Computed values

[rVV10] C₄H₁₁NO₂Te in Pmn2₁: calculated direct gap E_g,dir = 2.037 eV
[DFT-HSE06] Ba₃Ge₄ in Cmmm, -1.5% equibiaxial strain in (001): calculated direct gap E_g,dir = 0.344 eV
[GFN1-xTB (tight binding)] B₇NP₆ in I4̄m2: calculated direct gap E_g,dir = 2.086 eV
[TPSSh] Br₂GeLa₂ in P3̄m1, sheared by +2.25% between the [11̄00] and [112̄0] axes: calculated direct gap E_g,dir = 0.742 eV
[DSH] C6H4S4 in P-1, at 3 GPa: calculated direct gap E_g,dir = 3.090 eV
[r2SCANh] AgGaP₂Se₆ in P3̄1c, +1% equibiaxial strain in (0001): calculated direct gap E_g,dir = 1.543 eV [lab value: unstrained AgGaP2Se6 (α, orthorhombic, Pbca): band gap 2.6 eV]
[mBJ] coesite (silica) in C2/c, +0.8% equibiaxial strain in (010): calculated direct gap E_g,dir = 8.126 eV [lab value: unstrained SiO2 (P42/mnm): optical gap 8.75 eV (single crystal, 290 K, optical absorption threshold)]
[DFT-HSE06] Ga₃In₂N₈Y₃ in P2/m: calculated direct gap E_g,dir = 2.398 eV
[DFT-HSE06] I₂Pb₃SSe in Cm: calculated direct gap E_g,dir = 1.966 eV
[DFT-HSE06] PdSiS2Se in C2/m: calculated direct gap E_g,dir = 2.387 eV
[r2SCAN0] AlKO₄Si in I4̄, -1.5% biaxial strain parallel to (001), zero out-of-plane strain: calculated direct gap E_g,dir = 7.617 eV, median energy of optical excitations = 16.32 eV
[M06-2X] yttrium pentaphosphide (YP₅) in P2₁/m, +3% [100] uniaxial strain: calculated direct gap E_g,dir = 3.433 eV